Cl$_6$SnTl$_2$ (space group #225), under biaxial strain of +1.5% in the (001) plane, other dimensions fixed by HSE06@PBE → computed energy band gap 3.51 eV
ordered BeS$_{0.5}$Se$_{0.5}$ (space group #122), biaxially strained by -3% in the (100) plane by HSE06 → computed energy band gap 3.36 eV
NiRh$_2$Ru$_7$ (space group #156) by HISS → computed energy band gap 0.00 eV
GaMg$_2$SiSr$_2$ (space group #11) by r2SCAN → computed energy band gap 0.00 eV
C6N6O3 (space group P21), +2.25% biaxial strain in the (001) plane, other dimensions held by rVV10 → computed energy band gap 2.57 eV
AlCo$_2$Ga$_2$ (space group #164) by PBEsol → computed energy band gap 0.00 eV
Al$_5$CoRh$_4$ (space group #123) by r2SCAN+SOC → computed energy band gap 0.00 eV
GePTe$_2$Zr$_2$ (space group #115) by HSE06+D3(BJ) → computed energy band gap 0.00 eV
AlGa$_3$N$_3$P (space group #160) by GW (G₀W₀@HSE06) → computed energy band gap 1.30 eV
BiCo$_2$GaNb$_2$ (space group #122) by HSE06 → computed energy band gap 1.33 eV
FePd2Au (space group R-3m) by PBEsol+SOC → computed energy band gap 0.00 eV
C$_7$H$_5$P (space group #7), uniaxial [010] strain of +0.5% by r2SCAN0 (remark: doubtful: the cell may not be fully relaxed) → computed energy band gap 4.62 eV
Fe$_2$MnSi$_3$ (space group #65) by r2SCAN+rVV10 → computed energy band gap 0.00 eV
AsBiTl$_2$ (space group #122) by HSE06 → computed energy band gap 0.00 eV
ordered AgIn$_{0.5}$Ga$_{0.5}$Se$_2$ (space group #82) by HSE06 → computed energy band gap 2.18 eV; vs lab value: AgIn0.5Ga0.5Se2 (alloy, I-42d): band gap 1.4 eV (optical transmission edge)
Co$_2$In$_3$ (space group #164) by PBEsol+SOC → computed energy band gap 0.00 eV